With HSEsol, we obtain for Ni₃Co(112̄0) surface (space group #187) (3.7-Å-thick slab) (remark: doubtful: the cells may be in different spin or electronic states, so their differences needn't come from the stated change) a net magnetic moment of 1.2 μB/atom.
With HSE06, we obtain for RuCaBa₂O₆ (space group #225) (remark: not the ground state) a net magnetic moment of 0.2 μB/atom.
With PBEsol, we obtain for double perovskite NiMnLa₂O₆ (space group #14) a net magnetic moment of 0.5 μB/atom. Measurements on it find a saturation moment per atom of 0.424 μB (polycrystal, magnetisation at 5 K and 5 T).
With PBEsol, we obtain for SrRh2O6 (space group P-31m) a net magnetic moment of 0.1 μB/atom.